Simulation summary

crystal; symmetry; case; method; result; measured
cubic ScB₁₂; -; -0.75% isotropic strain within the (110) plane; DFT-PBE; calculated band gap 0.00 eV; unstrained ScB12 (phase not stated): band gap = 0 eV (a metal, no gap)
Fe1 Ge1 Ti1; Ima2, No. 46; -; DFT-PBE; net magnetic moment 0.04 μB per atom; -
PbFCl-type LaOI; P4/nmm, No. 129; -; DFT-r2SCAN; "elastic constant C33 13.94 GPa; elastic constant C44 7.64 GPa; Poisson's ratio (Hill average) 0.200"; -
monoclinic WO₃; P2₁/c, No. 14; uniaxial strain ε = +1.6% along [001]; DFT-PBE; lattice constant c 7.995 Å; WO3 (monoclinic, P21/c): a = 7.297, b = 7.528, c = 7.68 Å (powder, P21/n setting, XRD Rietveld refinement, on the paper's own axes)